Computed values

Q: What does r2SCAN give for ordered Cu2ZnSi0.5Ge0.5S2Te2 (Amm2, orthorhombic)?
A: The R(589 nm) is 28.65 %, the n(589 nm) is 3.184, the extinction coefficient at 589 nm is 0.586, the n(193 nm) is 2.152 and the extinction coefficient at 193 nm is 1.915.

Q: What does TASK give for ScRbTe2(11-20) surface (R-3m, rhombohedral) (film 10.6 angstroms in thickness)?
A: The EA is 2.4 eV.

Task: estimate the r2SCAN result for the (0001) facet of cesium hexachlorocerate(IV) (P-3m1, trigonal) (film 12.0 angstroms in thickness).
Answer: EA 5.3 eV

Q: What does HSE06 give for AuPd3Mg4(11-20) surface (R-3m, rhombohedral) (film 4.5 angstroms in thickness) (remark: doubtful)?
A: The density of states within about 0.2 eV of the Fermi energy is 0.311 states/eV per atom.

Q: What does LDA give for the (001) surface of SrTeO4 (P2/c) (10.6 Å film)?
A: The ionization potential is 6.4 eV.

Q: What does r2SCAN give for LuNaSe2(11-20) surface (R-3m, rhombohedral) (film 10.0 angstroms in thickness)?
A: The ⟨dNN⟩ is 2.773 angstrom, the slab thickness between the outermost nuclei is 8.275 angstrom and the shortest interatomic contact is 2.665 angstrom.

Task: estimate the PBEsol result for the point defect V_N^× (site 1 of 5) in TiHf5CN5 (Pm, monoclinic) (24-atom supercell, referenced to the pure elements).
Answer: energy of formation 3.2 eV

Task: estimate the HSE06 result for a neutral vanadium-on-Ir antisite in IrV3Zr2 (P63/mmc, hexagonal) (36-atom supercell, referenced to the pure elements) (remark: doubtful: it includes the strain energy of another functional's geometry).
Answer: energy of formation 3.0 eV

Q: What does HSE06 give for a neutral La vacancy in La3VAlS7 (P63) (24-atom cell, from the pure elements) (remark: not the ground state; doubtful: it includes the strain energy of another functional's geometry)?
A: The energy of formation is 8.0 eV.

Task: estimate the PET-OMat-S (machine-learned potential) result for a neutral H interstitial in Ni (Fm-3m) (27-atom cell, from the pure elements).
Answer: energy of formation 0.1 eV

Task: estimate the r2SCAN result for Cs5F4Cl(110) surface (C2/m, monoclinic) (film 8.1 angstroms in thickness).
Answer: computed Eg 4.9 eV

Task: estimate the r2SCAN result for the point defect V_Ge^× (next to 1 Si and 3 Sn) in Si3Ge2Sn (Pm, monoclinic) (supercell size: 24 atoms).
Answer: mean radial shift ⟨Δr⟩ of the defect's first neighbours (negative if inward) -0.237 angstrom and largest displacement of a host atom 0.385 angstrom

Q: What does r2SCAN+rVV10 give for Al5AgCo4(110) surface (P4/mmm, tetragonal) (film 8.0 angstroms in thickness)?
A: The surface energy is 2.3 J m⁻².

Q: What does HSEsol give for a sheet of TiSnPtS6 (R3) (3 layers) (remark: doubtful: the cells may differ in a second way, such as a distortion that only some of them made, so their differences needn't come from the stated change)?
A: The computed Eg is 1.6 eV.

Task: estimate the PBEsol result for AlGa5P4As2(010) surface (Cm, monoclinic) (film 17.5 angstroms in thickness).
Answer: EA 4.3 eV

Task: estimate the rev-vdW-DF2 result for a neutral Ir vacancy in BaPtIrGe2 (I-4m2) (25-atom cell).
Answer: density of states within about 0.4 eV of the Fermi energy 0.433 states/eV per atom

Q: What does HSE06 give for IrLaSbO(100) surface (P4/nmm, tetragonal) (film 6.3 angstroms in thickness)?
A: The computed Eg is 0.0 eV.

Q: What does vdW-DF3-opt1 give for the point defect Ga_In^× in a sheet of ordered In0.25Ga0.75Se0.75S0.25 (supercell size: 32 atoms)?
A: The EA is 4.4 eV.

Task: estimate the PET-OMAD-S+D3(BJ) (machine-learned potential) result for ZrSe5 (Cmcm, orthorhombic).
Answer: modulus of rigidity (Hill average) 17.94 GPa, Young's modulus E in the Hill approximation 46.50 GPa and νH 0.296

Task: estimate the PBEsol result for FeLaSi2(001) surface (Cmcm, orthorhombic) (film 6.0 angstroms in thickness).
Answer: magnetization M 0.4 μ_B/atom

Q: What does TM give for a 2D sheet of TiZrHfS6?
A: The ionization potential is 6.3 eV.

Q: What does LC-ωPBE give for Ga2Al3N5 (I-4m2)?
A: The computed widest band gap in the vicinity of the Fermi level is 9.429 eV and the computed electronic gap between occupied and empty levels is 9.429 eV.
As measured, Al0.6Ga0.4N (alloy, wurtzite, P63mc) has a band gap of 4.72 eV (film, 295 K, optical transmission).

Task: estimate the MS1 result for the point defect Si_Ni^× in NiSr2Si3 (Pmm2, orthorhombic) (supercell size: 24 atoms).
Answer: density of states within about 0.4 eV of the Fermi energy 0.394 states/eV per atom

Q: What does PBEsol give for Ni5Pd(11-20) surface (P-6m2, hexagonal) (film 7.6 angstroms in thickness)?
A: The surface energy is 2.2 J m⁻².